Calculated properties

Q: What does DFT-PBEsol give for MoP [P63/mmc] (-3% uniaxial strain along [1-100])?
A: The volume is 13.9 Å³/atom.
Experiment gives unstrained MoP (P-6m2) a volume of 14.35 Å³/atom (diffraction).

Task: estimate the DFT-PBEsol result for β-diniobium nitride (+1.2% biaxial strain in the (0001) plane).
Answer: lattice constant a 5.326 Å, lattice constant c 4.899 Å, density 8.271 g/cm³, mean distance to the nearest neighbour 2.156 Å, shortest distance from N to its first shell of neighbours 2.155 Å and longest distance from N to its first shell of neighbours 2.159 Å
In the lab, unstrained Nb2N (phase not stated) shows a density of 8.08 g/cm³. In the lab, unstrained Nb2N (β, P-31m) shows a = 5.267, c = 4.988 Å.

Task: estimate the SevenNet-l3i5 (machine-learned potential) result for Hf4VCN4 [R3m].
Answer: elastic constant C44 120.7 GPa, Poisson's ratio (Hill average) 0.313, longitudinal speed of sound in a polycrystal 5.686 km/s, transverse speed of sound in a polycrystal 2.969 km/s and elastic Debye temperature 440.2 K

Q: What does r2SCAN+D3(BJ) give for Mo4SSe7 [Pm] (-2% uniaxial strain along [100])?
A: The hole mass (harmonic mean over directions) is 0.950 m_e, the energy relative to the unstrained cell is 4.663 meV/atom and the uniaxial stress, positive in tension is -3.750 GPa.

Q: What does DFT-PBEsol give for monoclinic ordered In₀.₅Al₁.₅O₃ [Cm]?
A: The mean electron mass is 0.32 m_e.

Q: What does DFT-PBE give for rhombohedral zinc silicon nitride [R3m] (+1.5% biaxial strain in the (0001) plane)?
A: The strain normal to the (0001) plane is -0.698 %.

Task: estimate the GW (G0W0 from PBE) result for rutile GeO2 [P42/mnm].
Answer: calculated smallest direct gap 2.764 eV
Experiment gives it a band gap of 4.68 eV (rutile).

Q: What does PET-OMat-S (machine-learned potential) give for TaWCo6 [P-6m2]?
A: The shear modulus (Hill average) is 123.6 GPa, the Young's modulus (Hill average) is 317.1 GPa, the elastic constant C11 is 422.6 GPa, the elastic constant C12 is 173.4 GPa, the elastic constant C13 is 136.3 GPa and the elastic constant C33 is 446.5 GPa.

Task: estimate the DFT (LDA) result for HfZr2WF12 [R-3m] (-1.5% uniaxial strain along [1-100]).
Answer: density of states within about 0.4 eV of the Fermi level 0.514 states/eV per atom, energy relative to the unstrained cell 0.394 meV/atom and uniaxial stress, positive in tension -0.458 GPa

Task: estimate the PET-OMat-S+D3(BJ) (machine-learned potential) result for orthorhombic Cd₅S₃SeTe [Imm2].
Answer: bulk modulus 52 GPa

Q: What does DFT-PBE give for monoclinic Co₃NiCu₂ [Cm] (-2% uniaxial strain along [010])?
A: The lattice constant a is 13.13 Å, the lattice constant b is 2.454 Å, the lattice constant c is 4.390 Å, the density is 8.983 g/cm³, the mean distance to the nearest neighbour is 2.430 Å and the shortest distance from Co to its first shell of neighbours is 2.407 Å.

Task: estimate the PET-OMAD-S (machine-learned potential) result for trigonal Sc₃Al₂BN₆ [P3m1].
Answer: volume 11.6 Å³/atom

Q: What does GFN1-xTB (tight binding) give for trigonal ordered Ge₀.₇₅Si₀.₂₅ [P3m1] (-1.5% uniaxial strain along [0001])?
A: The energy relative to the unstrained cell is 2.100 meV/atom and the uniaxial stress, positive in tension is -1.879 GPa.

Q: What does DFT-PBEsol give for FeSi-type osmium monosilicide (+1% biaxial strain in the (111) plane)?
A: The energy relative to the unstrained cell is 3.897 meV/atom and the mean in-plane stress, positive in tension is 4.834 GPa.

Q: What does DFT-PBEsol give for monoclinic MnBiS₂Cl [C2/m] (+1% biaxial strain in the (001) plane)?
A: The calculated band gap is 0.24 eV.

Task: estimate the optB88-vdW result for orthorhombic GeSiCSn [Pmm2].
Answer: volume 19.0 Å³/atom

Task: estimate the PET-OMat-S (machine-learned potential) result for cubic TiGe₃ [Pm3̄n].
Answer: energy of formation -0.02 eV/atom

Q: What does MACE-MPA-0 (machine-learned potential) give for orthorhombic WHfIr₂O₈ [Pmmm]?
A: The bulk modulus is 222 GPa.

Task: estimate the MACE-MPA-0 (machine-learned potential) result for monoclinic Sb₄P₃Cl₃ [Cm].
Answer: lowest optical phonon at the zone centre (negative if imaginary) 32.60 cm⁻¹

Task: estimate the PET-OMat-S (machine-learned potential) result for CrTiCN [R3m] (remark: not the ground state).
Answer: volume 9.4 Å³/atom

Task: estimate the DFT (LDA) result for gamma''-iron mononitride.
Answer: volume 9.0 Å³/atom
As measured, it has a volume of 9.99 Å³/atom (diffraction).

Q: What does TASK give for normal spinel cobalt gallate (remark: doubtful: the result may have an error that comes from the set-up or the analysis)?
A: The mean electron mass is 0.35 m_e.

Task: estimate the HSE06@PBE result for hexagonal MoSeTe [P6̄m2] (-0.75% biaxial strain in the (0001) plane).
Answer: calculated smallest direct gap 1.329 eV

Task: estimate the MACE-MPA-0 (machine-learned potential) result for PbNbO3 [Pm-3m].
Answer: shear modulus (Hill average) 46.56 GPa, Young's modulus (Hill average) 128.3 GPa, elastic constant C11 269.1 GPa, elastic constant C12 129.0 GPa, elastic constant C44 35.23 GPa and Poisson's ratio (Hill average) 0.378

Q: What does MACE-MPA-0+D3(BJ) (machine-learned potential) give for monoclinic Ge₃Zn₅O₈ [Pm]?
A: The volume is 13.7 Å³/atom.

Q: What does DFT-PBE give for orthorhombic La₂LuAl₃O₉ [Cmmm]?
A: The volume is 10.7 Å³/atom.

Task: estimate the GFN1-xTB (tight binding) result for monoclinic ordered Ga₀.₅Al₀.₅As [Cm] (-0.8% uniaxial strain along [100]).
Answer: energy relative to the unstrained cell 0.423 meV/atom and uniaxial stress, positive in tension -0.747 GPa

Q: What does PET-OMat-S (machine-learned potential) give for Co5Cu [P-62m] (+3.6% uniaxial strain along [1-100], other dimensions held)?
A: The energy relative to the unstrained cell is 11.70 meV/atom and the uniaxial stress, positive in tension is 8.930 GPa.

Task: estimate the DFT-HSE06 result for trigonal ordered Cd₀.₅Hg₀.₅Se [P3m1] (-0.5% biaxial strain in the (0001) plane).
Answer: calculated smallest direct gap 0.588 eV

Q: What does CHGNet 0.3.0+D3(BJ) (machine-learned potential) give for trigonal Cu₂InScO₄ [P3̄1m] (+1.5% uniaxial strain along [0001])?
A: The volume is 13.2 Å³/atom.

Q: What does DFT-PBE give for LaTaO4 [Cmmm] (remark: doubtful: it includes the strain energy of another functional's geometry)?
A: The energy of formation is -2.98 eV/atom.

Task: estimate the DFT-PBE result for SrTiO3 [P63/mmc] (+3.6% biaxial strain in the (0001) plane, other dimensions held).
Answer: mean electron mass 0.70 m_e
Experiment gives SrTiO3 (Pm-3m) an electron mass of 1.8 mₑ (roughly, a density-of-states mass, at light doping, below 9 K, from the electronic specific heat, on Nb-doped single crystals).